Computed values

Compound, System, Theory, V/N [Å³ per atom], lab value
CsCl-type AlNi, -2% uniaxial strain parallel to [111], PBE, 12, unstrained AlNi (Pm-3m): volume = 11.96 Å³/atom (diffraction)